vdW-DF3-opt2 gives Tl2SnS3 (C2/m) a computed energy gap of 0.70 eV. Experimentally, it has a band gap of 1.44 eV (monoclinic).

HSE06 predicts that orthorhombic CuGeO3 (Pmma) has an optical dielectric constant of 3.17. As measured, it has an electronic permittivity of 3.5 (along x).

r2SCAN gives epsilon-tellurium(IV) iodide a cohesive energy per atom of 1.59 eV atom⁻¹.

PBEsol-1/2 predicts that Zn$_{3}$As$_{2}$ (trizinc diarsenide) (No. 137) (at the r2SCAN geometry) has a computed direct gap E$_{g}$^dir of 0.82 eV. Experiment gives Zn3As2 (I41/acd) a band gap of 1.0 eV.

vdW-DF2 gives Pr$_{3}$Ga$_{3}$Ge$_{2}$O$_{10}$S$_{3}$ (No. 190) an atomic volume of 16.9 Å³/atom.

revPBE predicts that 211 MAX phase vanadium aluminium carbide (remark: without LO-TO splitting) has a highest phonon wavenumber at q = 0 (without LO–TO splitting) of 686 cm⁻¹.

optB88-vdW gives garnet-type Co$_{3}$Al$_{2}$Si$_{3}$O$_{12}$ a cell parameter a of 11.511 angstrom. When it is measured, a = 11.459 Å (diffraction).

rev-vdW-DF2 predicts that TlGaTe2 (I4/mcm) has an atomic volume of 30.9 Å³/atom. As measured, it has a volume of 30.48 Å³/atom (diffraction).

vdW-DF2 predicts that gamma'-molybdenum monocarbide has a compression modulus of 280 GPa.

revPBE gives 6H-perovskite Ba$_{3}$ZnSb$_{2}$O$_{9}$ a cell parameter a of 5.976 angstrom and a c lattice constant of 14.818 angstrom. In the lab, it shows a = 5.857 Å (6-layer polytype, 295 K, powder X-ray diffraction).

r2SCAN with spin-orbit coupling gives Ga$_{4}$SnS$_{7}$ (No. 7) (at the r2SCAN geometry) a computed energy gap of 2.69 eV. Experiment gives Ga4SnS7 (Pc) a band gap of 3.1 eV (monoclinic).

PBE predicts that triclinic copper(II) tungstate has an isotropic modulus of rigidity of 41.3 GPa, an orientation-averaged Young's modulus of 105 GPa, a Poisson's ratio (polycrystalline average) of 0.269, an elastic tensor component C$_{11}$ of 140 GPa, an elastic tensor component C$_{12}$ of 86.9 GPa and an elastic tensor component C$_{13}$ of 81.0 GPa.

MS2 predicts that RhSi (P21/c) has a formation energy from the elements of -0.72 eV atom⁻¹. When RhSi (P213) is measured, the formation enthalpy is -122.17 kJ/mol.

PBE predicts that D022 VNi$_{3}$ has a cell parameter a of 3.531 angstrom and a c lattice constant of 7.213 angstrom. Measurements on VNi3 (I4/mmm) find a = 3.542, c = 7.173 Å (D022).

optB88-vdW gives perite (PbBiO$_{2}$Cl) an atomic volume of 20.0 Å³/atom. In experiments on it, the volume is 19.49 Å³/atom (diffraction).

r2SCAN predicts that Co2MnGe (Fm-3m) has a cohesive energy per atom of 4.41 eV atom⁻¹.